First-principles data

Compound & Symmetry & Case & Method & Remark & Result & expt. \\
\hline
zircon-type lutetium orthovanadate & I4$_1$/amd, No. 141 & +2.4% biaxial (001) strain at constant perpendicular cell length & SevenNet-0+D3(BJ) (machine-learned potential) & without LO-TO splitting & highest Γ-point phonon frequency 853 cm-1 & unstrained LuVO4 (I41/amd): highest zone-centre phonon 899 cm⁻¹ (Raman) \\
CoTaO3 & R-3, no. 148 & - & PET-OMat-S (machine-learned potential) & - & lowest q = 0 optical phonon frequency ν$_{opt}$ (minus sign if imaginary) 101.1 cm-1 & - \\
CrBaF$_6$ & R$\bar{3}$m, No. 166 & - & r²SCAN+rVV10 & - & maximum local spin moment 1.779 μ_B & - \\
A15 Fe & Pm-3n & +1.2% biaxial strain in the (001) plane & MEAM (force field) & without LO-TO splitting & highest Γ-point phonon frequency 387 cm-1 & - \\
B11 AuTi & - & - & PET-OMat-S (machine-learned potential) & - & volume 17.1 A^3/atom & AuTi (Pm-3m): volume 17.23 Å³/atom (diffraction) \\
ZnLaSi & P4/nmm, No. 129 & - & PET-OMAD-S (machine-learned potential) & - & C$_{11}$ 62.20 GPa; C$_{12}$ 63.49 GPa; C$_{13}$ 31.85 GPa; C$_{33}$ 52.28 GPa; C$_{44}$ 23.86 GPa & - \\
IrPbKH$_6$ & F$\bar{4}$3m, No. 216 & - & r²SCAN+rVV10 & - & calculated minimum direct band gap 2.381 eV & - \\
ZnAgMgSr & R3m, No. 160 & - & DFT (r2SCAN) & - & electronic density of states near the Fermi level (within about 0.2 eV) 0.529 states/eV per atom; average band velocity magnitude at E$_F$ 6.590 10⁵ m/s; isotropically averaged Drude plasma energy 5.535 eV; ab-plane unscreened plasma frequency 6.059 eV; Drude ħω_p (c-axis component) 4.300 eV; bulk resistivity × MFP, directional mean 13.46 10⁻¹⁶ Ω m² & - \\